Crystal; Symmetry; System; Method; Remark; Result; lab value
NbO; Pm-3m; -; r²SCAN+rVV10; -; "electronic density of states near the Fermi level (within about 0.2 eV) 0.331 states/eV per atom; isotropic shear modulus μ (Hill approximation) 161.3 GPa; aggregate Young's modulus Y (VRH) 402.2 GPa; elastic modulus C11 577.8 GPa; elastic modulus C12 108.0 GPa; elastic modulus C44 125.0 GPa"; -
Pt3Cu2Hg3; P4mm; ε_biax = +1% in the (001) plane, all other strains zero; DFT-PBEsol; -; "electronic density of states near the Fermi level (within about 0.2 eV) 0.360 states/eV per atom; E_strained − E_unstrained 2.561 meV/atom; average in-plane stress (tensile positive) 2.769 GPa"; -
MnFe2Co2; Imm2; -1% uniaxial strain along [100]; DFT-PBEsol; doubtful; "electronic density of states near the Fermi level (within about 0.2 eV) 1.600 states/eV per atom; degree of spin polarisation around E_F 3.99 %; maximum site-projected spin moment 1.547 Bohr magnetons; E_strained − E_unstrained 1.080 meV/atom; applied uniaxial stress (σ > 0 for tension) -2.431 GPa"; -
SnPbGe2; P-4m2; -; LAK; -; electronic density of states near the Fermi level (within about 0.2 eV) 0.085 states/eV per atom; -
rock-salt TaC; Fm-3m; at 10 GPa; DFT-PBEsol; -; "electronic density of states near the Fermi level (within about 0.2 eV) 0.305 states/eV per atom; average band velocity magnitude at E_F 9.814 10⁵ m/s; Drude plasma energy ħω_p averaged over directions 8.443 eV; direction-averaged ρλ 6.845 10⁻¹⁶ Ω m²"; TaC (Fm-3m) at ambient pressure: plasma energy 7.9 eV (fit to optical phase data)
Pt2PdIrSi4; Pm; -; DFT-PBEsol; -; electronic density of states near the Fermi level (within about 0.2 eV) 0.238 states/eV per atom; -
Ag2As2S3Te3; Cm; +1% biaxial strain in the (001) plane, other dimensions held; DFT-PBEsol; -; electronic density of states near the Fermi level (within about 0.2 eV) 0.340 states/eV per atom; -
MoAg; Cmmm; +1% strain applied along the [001] axis; LAK; -; "electronic density of states near the Fermi level (within about 0.2 eV) 0.739 states/eV per atom; E_strained − E_unstrained 0.667 meV/atom; applied uniaxial stress (σ > 0 for tension) 0.893 GPa"; -